{"compound": "Ni2AuCuIn8", "space_group": "P422", "method": "LDA", "density of states within about 0.4 eV of the Fermi level [states/eV per atom]": 0.428}
{"compound": "Ag2 Pt1 Sn4", "space_group": "C2/m", "method": "r²SCAN", "bulk modulus [GPa]": 76}
{"compound": "In1 O3 P1", "space_group": "Pnma", "method": "PBEsol", "remark": "without LO-TO splitting", "highest zone-center phonon [cm-1]": 838}
{"compound": "Mo1 Nb1 W1", "space_group": "C2/m", "system": "at 16 GPa", "method": "PBEsol", "remark": "doubtful: the average over energy may be far from the value at the Fermi level itself, and can even change the other way", "density of states within about 0.2 eV of the Fermi level [states/eV per atom]": 0.463}
{"compound": "CaSi2O5", "space_group": "Cmcm", "method": "PBEsol", "density [g/cm³]": 2.875, "mean distance to the nearest neighbour [Å]": 1.721, "lattice constant a [Å]": 7.884, "lattice constant b [Å]": 13.95, "lattice constant c [Å]": 3.703, "mean distance from the Si site to its 3 nearest neighbours [Å]": 1.651}
{"compound": "As1 Ga3 In2 P4", "space_group": "Cm", "method": "PBEsol", "electron effective mass [m_e]": 0.07}
{"compound": "C1 Cl3 F3 Sn1", "space_group": "C2/m", "method": "rVV10", "remark": "doubtful", "electron effective mass [m_e]": 2.03}
{"compound": "S1 Sn1", "space_group": "Imm2", "system": "+2% uniaxial strain along [001]", "measured": "unstrained S1 Sn1 (Pnma): volume = 24.54 Å³/atom (diffraction)", "method": "optB88-vdW", "volume [Å³/atom]": 25.9}
{"compound": "Cs1 Pd1 Rb1 Si2", "space_group": "P3m1", "method": "r²SCAN", "formation energy [eV/atom]": -0.06}
{"compound": "C8H6Se2", "space_group": "P21/c", "system": "at 1 GPa", "method": "HSE06+D3", "remark": "doubtful: two programs disagree under rVV10", "electron effective mass [m_e]": 1.99}
{"compound": "F1 N1 S1", "space_group": "P-421c", "system": "at 1 GPa", "method": "r²SCAN+D3(BJ)", "remark": "doubtful: two programs disagree under rev-vdW-DF2", "volume [Å³/atom]": 13.4}
{"compound": "AlIn3Ga4P6Sb2", "space_group": "Pm", "method": "PET-OMAD-S (machine-learned potential)", "formation energy [eV/atom]": -0.24}
{"compound": "Fe1 Mn3 Sc2", "space_group": "P63/mmc", "method": "HSE06", "calculated band gap [eV]": 0.00}
{"compound": "Ba3 Fe1 O9 Ta2", "space_group": "P-3m1", "system": "+3% biaxial strain in the (0001) plane, other dimensions held", "method": "r²SCAN", "remark": "doubtful: the cells may be in different spin or electronic states, so their differences needn't come from the stated change", "shortest distance from Ta to its first shell of neighbours [Å]": 1.940}
{"compound": "Ga1 S1", "space_group": "R-3m", "system": "+1.2% uniaxial strain along [11-20]", "measured": "Ga1 S1 (3-layer polytype, R-3m): band gap = 2.55 eV (film, room-temperature photoluminescence)", "method": "HSE06+D3", "calculated band gap [eV]": 2.43}
{"compound": "W4SO7", "space_group": "R3", "method": "r²SCAN", "formation energy [eV/atom]": -1.50}
{"compound": "Ba1 Mo1 O4", "space_group": "I41/amd", "measured": "Ba1 Mo1 O4 (I41/a): Debye temperature = 295 K (calorimetric, relaxation calorimetry at very low temperatures)", "method": "HSE06", "elastic constant C33 [GPa]": 134.4, "elastic constant C44 [GPa]": 16.21, "Poisson's ratio (Hill average)": 0.371, "longitudinal speed of sound in a polycrystal [km/s]": 4.132, "transverse speed of sound in a polycrystal [km/s]": 1.872, "elastic Debye temperature [K]": 234.9}
{"compound": "Eu3 Se1 Sn1 Te3", "space_group": "R3m", "method": "PBEsol", "density of states within about 0.2 eV of the Fermi level [states/eV per atom]": 1.371, "spin polarisation near the Fermi level [%]": 98.05, "largest spin moment on one atom [μB]": 6.872}
{"compound": "As1 Li6 Sb1", "space_group": "P-6m2", "method": "r²SCAN", "elastic Debye temperature [K]": 394.2}
{"compound": "RuAgP", "space_group": "F-43m", "method": "LDA", "formation energy [eV/atom]": 0.04}
{"compound": "As1 C2 Hf4 Mg1", "space_group": "P-6m2", "system": "-0.8% uniaxial strain along [0001]", "method": "TASK", "density of states within about 0.2 eV of the Fermi level [states/eV per atom]": 0.451}
{"compound": "Ag2 Hg1 Mg3", "space_group": "P4/mmm", "method": "SevenNet-0 (machine-learned potential)", "elastic constant C44 [GPa]": 20.37, "Poisson's ratio (Hill average)": 0.402}
{"compound": "Ba1 Bi1 F1 Se2", "space_group": "P4/nmm", "method": "GLLB-SC", "calculated smallest direct gap [eV]": 1.438}
{"compound": "Re1 Se2 Te4 W2", "space_group": "P3m1", "method": "rVV10", "formation energy [eV/atom]": 0.03}
{"compound": "Hf2 Mg2 O8 Sn1", "space_group": "C2/m", "method": "mBJ", "electron effective mass [m_e]": 0.63}
{"compound": "BaRh3Zn2", "space_group": "P6/mmm", "system": "-1.2% biaxial strain in the (0001) plane", "method": "LDA", "remark": "doubtful: the average over energy may be far from the value at the Fermi level itself, and can even change the other way", "density of states within about 0.2 eV of the Fermi level [states/eV per atom]": 1.089}
{"compound": "Au4 Ca2 Ga1 Ge3", "space_group": "P-4m2", "method": "PET-OMat-S (machine-learned potential)", "volume [Å³/atom]": 21.1}
{"compound": "Kr", "space_group": "Im-3m", "measured": "Kr (solid, Fm-3m): electron mass = 0.5 m_e (from Wannier series of methyl iodide impurity, impurity absorption spectra)", "method": "WC", "electron effective mass [m_e]": 0.54}
{"compound": "C5 Nb1 Zr5", "space_group": "C2/m", "system": "+0.75% uniaxial strain along [001]", "method": "HSE06", "volume [Å³/atom]": 13.7}
{"compound": "Mg1 O8 Si1 Zn5", "space_group": "Immm", "method": "r²SCAN", "calculated smallest direct gap [eV]": 2.342}
{"compound": "C7 Hf2 Si5", "space_group": "R3m", "method": "PBEsol", "hole mass (harmonic mean over directions) [m_e]": 0.709}
{"compound": "Cd1 Mg2 Ti1", "space_group": "P4/mmm", "method": "r²SCAN", "density of states within about 0.2 eV of the Fermi level [states/eV per atom]": 0.899, "mean Fermi velocity [10⁵ m/s]": 3.295}